In the lab, unstrained SiO2 (phase not stated) shows a band gap of 9.0 eV (indirect). According to WC, high quartz (silica) ([0001] axis strained uniaxially by +1%) has a theoretical bandgap of 5.7 eV.
According to r2SCAN+D3(BJ), Al4TeSe2S (space group P3m1) has a theoretical bandgap of 0.9 eV.
When GaS (3-layer polytype, R3m) is measured, the band gap is 2.53 eV (nanostructure, optical). At the HSE06@PBE level, rhombohedral GaS (gallium(II) sulfide) (space group R3m) shows a theoretical bandgap of 2.2 eV.
In the lab, unstrained CuCrO2 (R-3m) shows a band gap of 3.2 eV. According to PW91, monoclinic CuCrO2 (cuprous chromite) (space group C2/m) (biaxial ε∥ = +1%, (001) plane) has a theoretical bandgap of 1.4 eV.
At the HSE06@PBE level, trigonal AgBr2K (space group P-3m1) (+1.5% equibiaxial strain in (0001), other strain components zero) shows a theoretical bandgap of 3.5 eV.
At the DFT-PBEsol level, trigonal ordered Ga0.75Al0.25P0.875As0.125 (space group P3m1) shows a theoretical bandgap of 1.2 eV.
According to PBE0@PBE, rhombohedral ZnSiN2 (zinc silicon nitride) (space group R3m) (biaxial ε∥ = +1%, (0001) plane) has a theoretical bandgap of 2.6 eV.
According to HSE06@PBE, rhombohedral AlO6Y3 (space group R3) ([11-20] axis strained uniaxially by -2.4%) has a theoretical bandgap of 6.5 eV.
According to DFT-HSE06, tetragonal Si11Sn (space group P-4m2) (biaxial ε∥ = +2%, (001) plane) has a theoretical bandgap of 0.7 eV.
According to TPSS, a nanosheet of BiInSe3 has a theoretical bandgap of 1.3 eV.
According to DFT-PBEsol, Al2AsSb (space group R3m) has a theoretical bandgap of 0.6 eV.
At the HSE06@PBE level, Li2Al2SiGe3O12 (space group P1) shows a theoretical bandgap of 5.5 eV.
Experimentally, unstrained BaTiO3 (perovskite, P4mm) has a band gap of 3.3 eV (approximate). At the GW (G₀W₀@PBE) level, rhombohedral barium titanate (space group R3m) (biaxial ε∥ = +3%, (0001) plane) shows a theoretical bandgap of 4.2 eV.
As measured, SSeW (P3m1) has an optical gap of 1.9 eV (film, 1 layer, 0 K, photoluminescence). According to HSE06@PBE, monoclinic SSeW (space group Cm) has a theoretical bandgap of 1.3 eV.
In experiments on unstrained W3Re (A15, Pm-3n), the band gap is 0 eV (a metal, no gap). According to DFT-r2SCAN, W3Re (space group P2/m) (-1% biaxial strain in the (001) plane) has a theoretical bandgap of 0.0 eV.
According to DFT-HSE06, rhombohedral InN4Y3 (space group R-3m) has a theoretical bandgap of 1.9 eV.
At the HSE06@PBE level, a sheet of GaTe (on the lattice of GaSe) shows a theoretical bandgap of 1.3 eV.
Experimentally, unstrained RuGe0.5Si0.5 (alloy, P213) has a band gap of 0.2 eV (electrical transport). At the PW91 level, monoclinic ordered RuGe0.5Si0.5 (space group P21) (biaxial ε∥ = -2%, (001) plane) shows a theoretical bandgap of 0.0 eV.
According to DFT (LDA), cubic FeV (space group Pm-3m) (keeping the VRu lattice) has a theoretical bandgap of 0.0 eV.
According to GW (G₀W₀@PBE), thortveitite-type magnesium pyroarsenate has a theoretical bandgap of 5.6 eV.
In experiments on GaInO3 (β-Ga2O3 type, C2/m), the band gap is 3.3 eV (approximate). According to DFT-r2SCAN, rhombohedral GaInO3 (space group R32) has a theoretical bandgap of 2.3 eV.
At the DFT-r2SCAN level, SrLaCuO4 (space group I4mm) (+3% biaxial strain in the (001) plane) shows a theoretical bandgap of 0.0 eV.
According to LAK, MoReS2Se2 (space group Cm) (-0.8% biaxial strain in the (100) plane) has a theoretical bandgap of 0.0 eV.
At the GLLB-SC level, BAlN2 (space group P3m1) shows a theoretical bandgap of 6.5 eV.
Experiment gives SnS2 (P63mc) a band gap of 2.22 eV (4-layer polytype, optical absorption). At the HSE06@PBE level, 4H-tin disulfide shows a theoretical bandgap of 1.9 eV.
According to DFT-PBEsol, tetragonal AlCuPt2 (space group P4/mmm) ([001] axis strained uniaxially by +2.4%) has a theoretical bandgap of 0.0 eV.
At the DFT (LDA) level, TiNbN2 (space group R-3m) shows a theoretical bandgap of 0.0 eV.
According to HSE06@PBE, monoclinic ordered ZnSnP1.5As0.5 (space group C2) (biaxial ε∥ = +2%, (010) plane) has a theoretical bandgap of 1.2 eV.
According to DFT-PBE, monoclinic ordered Cd0.75Hg0.25S (space group Pm) has a theoretical bandgap of 0.6 eV.
At the DFT-PBEsol level, tetragonal Bi2GdIO4 (space group P4/mmm) (under 2 GPa) shows a theoretical bandgap of 1.2 eV.
At the PBEsol0 level, monoclinic MgTe3Zn2 (space group Cm) shows a theoretical bandgap of 2.7 eV.
According to DFT-PBE, rhombohedral ordered In0.5Ga0.5P0.5Sb0.5 (space group R3m) (biaxial ε∥ = -1.5%, (0001) plane) has a theoretical bandgap of 0.0 eV.